Calculated properties

r²SCAN predicts that VIn3O6 in R3, no. 146 (spins alternating (10-10) planes) (remark: doubtful: the average over energy may be far from the value at the Fermi level itself, and can even change the other way) has a density of states within about 0.4 eV of the Fermi energy of 0.210 states/eV per atom. GGA-PBEsol predicts that NbMn2Te6 in C2/m, no. 12 has a density of states within about 0.2 eV of the Fermi energy of 0.550 states/eV per atom, an electron spin polarization in an energy window around EF of -13.18 % and a maximum site-projected spin moment of 3.173 μ_B. DSH predicts that LaYCu2O4 in P-3m1, no. 164 has a calculated minimum direct energy gap of 4.849 eV. SevenNet-l3i5 (machine-learned potential) gives In3Al3P2As4 in P3m1, no. 156 (+0.75% biaxial strain in the (0001) plane) an average volume per atom of 25.7 Å³ per atom. r²SCAN predicts that barium aluminum niobate (Ba2AlNbO6) in Fm-3m, no. 225 (+1% biaxial strain in the (111) plane) has a calculated band-gap energy of 3.37 eV. GGA-PBEsol gives FrKNaSb in P-3m1, no. 164 an average volume per atom of 41.7 Å³ per atom. DSH predicts that face-centered cubic argon (at 3 GPa) has a calculated band-gap energy of 14.31 eV. Measurements on Ar (fcc, Fm-3m) at ambient pressure find a band gap of 14.2 eV. r2SCAN+D3(BJ) predicts that n-butane (C4H10) (remark: doubtful) has a mh* (harmonic average over directions) of 3.319 m_0. MACE-MPA-0 (machine-learned potential) gives DyPdAl2 in Cmcm, no. 63 a lowest ω_opt(Γ) (< 0 if imaginary) of 74.36 cm-1. vdW-DF predicts that MgZn3Se4 in Cm, no. 8 has a calculated minimum direct energy gap of 1.805 eV. r²SCAN predicts that Pt2Al3 in P-3m1, no. 164 (-2.4% uniaxial strain along [0001]) has a lattice constant a of 4.234 Å, a unit-cell edge length c of 5.070 Å, a mass per unit volume of 9.940 g/cm³, a nearest-neighbor distance averaged over all atoms of 2.478 Å, a shortest bond length from Al to its first coordination sphere of 2.452 Å and a longest Al–X distance (X = first-shell neighbor) of 3.026 Å. In experiments on unstrained Pt2Al3 (Ni2Al3 type, P-3m1), a = 4.207, c = 5.173 Å (powder XRD with LaB6 standard). In experiments on unstrained Pt2Al3 (phase not stated), the density is 9.862 g/cm³ (phase stable below 1794 K, X-ray). WC predicts that ScPt2Hg in P4/mmm has a formation energy per atom of -0.84 eV/atom. r2SCAN+D3(BJ) gives AlSeCl in Pmmn, no. 59 (at 1.5 GPa) an average volume per atom of 20.5 Å³ per atom. HSE gives BaAlBO3F2 in P6_3/m, no. 176 (at 4 GPa) an average electron effective mass of 0.45 m_0. MACE-MPA-0 (machine-learned potential) gives plutonium(III) oxysulfide (Pu2O2S) in P-3m1, no. 164 (remark: without LO-TO splitting) a highest phonon wavenumber at q = 0 (without LO–TO splitting) of 350 cm-1. GGA-PBEsol gives Ta4Au in Fmmm, no. 69 (+1.6% biaxial strain in the (001) plane) an average volume per atom of 17.7 Å³ per atom.